{"formula": "MgZn2O3", "sg": "P-3m1, #164", "case": "(11-20) facet, 9.0-Å-thick slab", "observed": "MgZn2O3 (alloy, P63mc): band gap 3.99 eV (film, optical transmission)", "xc": "HSE12", "computed smallest valence-to-conduction band gap at the same k-point [eV]": 2.796}
{"formula": "Hf2Ti6C5", "sg": "Cm, #8", "xc": "r2SCAN meta-GGA", "unit-cell edge length a [Å]": 10.78, "unit-cell edge length b [Å]": 6.207, "c-axis length [Å]": 6.174}
{"formula": "MgPt5P", "sg": "P4/mmm, #123", "case": "substitutional Ag on the Mg site (AgMg), 1-in-4 replacement", "xc": "DFT-LDA", "remark": "doubtful: it includes the strain energy of another functional's geometry", "energy of substitution [eV]": 3.1}
{"formula": "Ba4Cu3O6Se", "sg": "Im-3m, #229", "case": "neutral O self-interstitial (O_i), 28-atom cell, chemical potentials of the pure elements", "xc": "DFT-LDA", "formation energy E_f [eV]": -1.2}